1. Ca3FeNiO6 [R-3c]: PBE+U V/N 12 Å3/atom
2. Fe2Ni [P-3m1], -3.6% biaxial strain in the (0001) plane: EAM (force field) V/N 10 Å3/atom
3. Ba₂NF [P3̄m1]: PET-MAD-S 1.6 (machine-learned potential) V/N 22 Å3/atom
4. SrCaO2 [R-3m], at 2 GPa: CHGNet 0.3.0 (machine-learned potential) V/N 16 Å3/atom
5. ZrCoSi₂ [Pmn2₁]: PBE V/N 14 Å3/atom
6. RhAl₂Ni [P3m1]: PBE V/N 14 Å3/atom
7. NbW₃S₈ [Pmm2], -2.4% uniaxial deformation along [001]: PBE+D3(BJ) V/N 17 Å3/atom
8. β-Sb₂Te₃: PET-OMAD-S+D3(BJ) (machine-learned potential) V/N 28 Å3/atom; vs experiment: Sb2Te3 (R-3m): volume = 31.24 Å³/atom (diffraction)
9. AuAg₃ [Pmmn]: PBEsol V/N 17 Å3/atom
10. Hg₄SSeTe₂ [P4̄2m]: PET-OMat-S (machine-learned potential) V/N 33 Å3/atom
11. YBiTeSe [R3m]: LDA V/N 29 Å3/atom
12. Ag: LDA V/N 16 Å3/atom; vs experiment: volume = 17.06 Å³/atom (diffraction)
13. MgLuIn₃Tl₃ [P4̄m2], +0.5% biaxial strain parallel to (001): PET-OMat-S (machine-learned potential) V/N 26 Å3/atom
14. Al₂NP [P3m1], -0.75% biaxial strain parallel to (0001): SevenNet-l3i5 (machine-learned potential) V/N 15 Å3/atom
15. Ni3Cu3Sn2 [Pm]: PBEsol V/N 13 Å3/atom
16. SnGeS₂ [Pmc2₁]: LDA V/N 21 Å3/atom
17. Si₈CGe₇ [Amm2], -2% uniaxial deformation along [100]: r2SCAN V/N 19 Å3/atom
18. MgZnAsCl [P3m1], pressure: 3 GPa: LDA V/N 21 Å3/atom
19. Co₁₅Al₄ [P4/mmm], -3% biaxial strain parallel to (001): SevenNet-l3i5 (machine-learned potential) V/N 11 Å3/atom
20. Hg₄Sn₂S₅Te [P3m1], pressure: 2 GPa: PBE V/N 23 Å3/atom
21. Na4CTe6O [P-62m]: PBE V/N 30 Å3/atom
22. Re₃B [Cmcm], +1% uniaxial deformation along [100]: PET-OMat-S (machine-learned potential) V/N 13 Å3/atom; vs experiment: unstrained Re3B (Cmcm): volume = 12.21 Å³/atom (diffraction)
23. CsCl-type LiHg [Pm-3m]: PBE V/N 19 Å3/atom; vs experiment: volume = 17.76 Å³/atom (diffraction)
24. tetragonal SrRuO₃ [I4/mcm], -1.2% uniaxial deformation along [110]: MACE-MPA-0 (machine-learned potential) V/N 12 Å3/atom; vs experiment: unstrained SrRuO3 (Pnma): volume = 12.08 Å³/atom (diffraction)
25. ScGa2Al2N5 [C2/m]: PET-OMat-S+D3(BJ) (machine-learned potential) V/N 9 Å3/atom
26. Ba₂YTaO₆ [Fm3̄m]: PET-MAD-S 1.6 (machine-learned potential) V/N 15 Å3/atom
27. PbBiSbTe₄ [I4̄m2], pressure: 2 GPa: PBEsol V/N 33 Å3/atom
28. DyFe6Al6 [Immm]: PBE V/N 14 Å3/atom
29. KTiZr₂O₆ [Amm2]: SevenNet-0 (machine-learned potential) V/N 15 Å3/atom
30. CsCaI₂Br [Pmmm], -1% biaxial strain parallel to (001): RPBE V/N 48 Å3/atom
31. SnGe₂N₄ [Imma], -2% biaxial strain parallel to (001): PBEsol V/N 11 Å3/atom
32. Li₅AgCl₆ [C2/m], -2% biaxial strain parallel to (010): PET-OMAD-S+D3(BJ) (machine-learned potential) V/N 16 Å3/atom